First-principles data

Formula, Space group, Case, Theory, Remark, Result, lab value
GdIr3B3Si, P63/m, -, PBE+U, -, net magnetic moment μ 0.88 μ_B/atom, -
V2O2Se, I4/mmm, -, PBEsol, -, heat of formation -1.52 eV/atom, -
BaZnO2, P3121, -, vdW-DF2, -, volume per atom 18.4 A^3/atom, volume = 16.84 Å³/atom (diffraction)
Al2TeSe, R3m, -, r2SCAN+rVV10, -, electron effective mass 0.37 m₀, -
GeSc2Se2Te2, -, isolated sheet, PET-OMat-S (machine-learned potential), -, min. optical phonon freq. at Γ (imag. as negative) 18.02 cm^-1, -
IrCo, R-3m, (11-20)-plane biaxial strain: -0.8%, PBEsol, -, out-of-plane strain ε⊥ for the (11-20) orientation 0.463 %, -
wurtzite InP, P63mc, -, AM05, -, theoretical bandgap 0.73 eV, "InP (P63mc): band gap = 1.42 eV (nanostructure, 300 K, photoluminescence)"
Cd3SnS4, Cmmm, -, PBEsol, -, D(E) averaged from about 0.2 eV below to about 0.2 eV above EF 0.144 states/eV per atom, -
K3Re2OBr10, I4/mmm, uniaxial [001] strain of -1%, PBEsol, -, net magnetic moment μ 0.19 μ_B/atom, -
Fe3Rh3AsP2, Pm, -, PBE, -, net magnetic moment μ 0.69 μ_B/atom, -
BaCu2SnSe4, Ama2, "-3% biaxial strain in the (001) plane, other dimensions held", PBE, -, avg. NN distance rNN 2.562 Å; shortest Sn nearest-neighbour distance 2.572 Å; largest Sn–ligand distance in the first coordination shell 2.591 Å, -
Ge8S3Se5, C2/m, at 1.5 GPa, PBEsol, -, volume per atom 20.2 A^3/atom, -
Nb2IrCo, P4/mmm, -, MACE-MPA-0 (machine-learned potential), -, heat of formation -0.28 eV/atom, -
GeSi3O8, Pmm2, -, rigid-ion Morse (force field), -, volume per atom 8.6 A^3/atom, -
rock-salt PbSe, Fm-3m, -, HSE06@PBE, -, theoretical Eg^dir 0.757 eV, "smallest direct gap = 0.29 eV (rocksalt, 300 K)"
Cu2WS2Se2, -, "sheet, -1.6% biaxial strain in its plane", PBE, doubtful, electron affinity χ 4.07 eV, -